Q: What does DFT (PBEsol) give for Y₂ZnAs₄ (P4̄m2)?
A: The volume per atom is 20.7 Å3/atom.

Task: estimate the HSE06 hybrid DFT result for Na3La(BO3)2 (P21/c).
Answer: volume per atom 12.9 Å3/atom

Task: estimate the r2SCAN meta-GGA result for Ga₂Al₅ (P3̄m1).
Answer: volume per atom 16.4 Å3/atom

Task: estimate the r2SCAN+U result for NaCuF₂ (R3̄m).
Answer: volume per atom 13.9 Å3/atom

Task: estimate the r2SCAN meta-GGA result for Na₂In₃Ge₃ (P6₃cm).
Answer: volume per atom 24.3 Å3/atom

Task: estimate the HSE06 hybrid DFT result for Bi₂ZnO₂F₄ (P2₁/c).
Answer: volume per atom 13.6 Å3/atom

Q: What does r2SCAN meta-GGA give for CoBO₃ (P3̄1c)?
A: The volume per atom is 7.8 Å3/atom.

Task: estimate the DFT (PBEsol) result for Ni2In-type Zr₂Al.
Answer: volume per atom 20.0 Å3/atom

When Cs2GaSb2 (Pnma) is measured, the volume is 42.14 Å³/atom (diffraction).
Q: What does r2SCAN+rVV10 give for Cs₂GaSb₂ (Pnma)?
A: The volume per atom is 41.8 Å3/atom.

Task: estimate the r2SCAN+rVV10 result for BaCu2GeTe4 (Cc) (no spin).
Answer: volume per atom 30.1 Å3/atom

Q: What does r2SCAN+rVV10 give for Zr₆MoTe₂ (P6̄2m)?
A: The volume per atom is 21.9 Å3/atom.

Task: estimate the r2SCAN meta-GGA result for (B4P5H20)(BF4) (P1).
Answer: volume per atom 11.5 Å3/atom